Computed values

According to HISS, AlLaNi2As2 (P-3m1) has an average volume per atom of 16.5 Å³/atom.
According to PET-OMat-S (machine-learned potential), Hg3Ag (Cmmm) has an average volume per atom of 24.0 Å³/atom.
According to r2SCAN+D3(BJ), RuW3O8 (Immm) has an average volume per atom of 10.9 Å³/atom.
According to HSEsol+SOC, BaAsF (Cmcm) (-2% biaxial strain in the (001) plane) has an average volume per atom of 22.6 Å³/atom.
At the r2SCAN meta-GGA level, AgKCl2 (R-3m) shows an average volume per atom of 36.6 Å³/atom.
At the PET-OMAD-S (machine-learned potential) level, rock-salt SrO (+0.5% uniaxial strain along [110]) shows an average volume per atom of 16.9 Å³/atom. In experiments on unstrained SrO (Fm-3m), the volume is 17.18 Å³/atom (diffraction).
At the GFN1-xTB (tight binding) level, Ge (P4_32_12) shows an average volume per atom of 22.4 Å³/atom. When Ge (P43212) is measured, the volume is 20.45 Å³/atom (diffraction).
At the r2SCAN meta-GGA level, MgAgCl3 (P-31m) shows an average volume per atom of 23.2 Å³/atom.
According to GGA-PBEsol, Cd2Cu2Ba2S5 (C2/m) has an average volume per atom of 22.1 Å³/atom.
According to rVV10, TaSnVS6 (P3m1) has an average volume per atom of 20.6 Å³/atom.
At the GGA-PBEsol level, Zn4MgS3Te2 (Imm2) (+2% uniaxial strain along [100]) shows an average volume per atom of 23.4 Å³/atom.
At the r2SCAN meta-GGA level, AlZn2PdLa (Imm2) shows an average volume per atom of 19.7 Å³/atom.
According to rMS-RPBEl, W2NbTa (Fm-3m) has an average volume per atom of 16.7 Å³/atom.
According to BLYP, GaZn2Ir4Mg (P4/mmm) has an average volume per atom of 15.0 Å³/atom.
According to PET-MAD-S 1.6 (machine-learned potential), ZnPd2MgBa (I-4m2) has an average volume per atom of 21.9 Å³/atom.
At the vdW-DF3-opt2 level, GaBi3Se6 (R3m) shows an average volume per atom of 26.9 Å³/atom.
At the PET-MAD-S 1.6 (machine-learned potential) level, SnZnNa2Cl6 (R3) shows an average volume per atom of 24.9 Å³/atom.
According to PET-OMAD-S (machine-learned potential), Al2NP (P3m1) (-1% biaxial strain in the (0001) plane) has an average volume per atom of 14.7 Å³/atom.
At the BEEF-vdW level, Ga4InAlP2As4 (C222) shows an average volume per atom of 23.8 Å³/atom.
At the r2SCAN meta-GGA level, Sn2CdPbSe4 (Pmmm) shows an average volume per atom of 26.7 Å³/atom.
According to PET-OMat-S+D3(BJ) (machine-learned potential), SnW2S3Se3 (Cm) (-1.6% biaxial strain in the (001) plane) has an average volume per atom of 20.2 Å³/atom.
At the DFT-LDA level, NiCu2Al (I4/mmm) shows an average volume per atom of 11.2 Å³/atom.
At the TM level, Al2GaP2Sb (I-4m2) (at 4 GPa) shows an average volume per atom of 21.8 Å³/atom.
According to PET-MAD-S 1.6 (machine-learned potential), Ca2AuN (R3m) has an average volume per atom of 20.1 Å³/atom. When Ca2AuN (Cmcm) is measured, the volume is 19.89 Å³/atom (diffraction).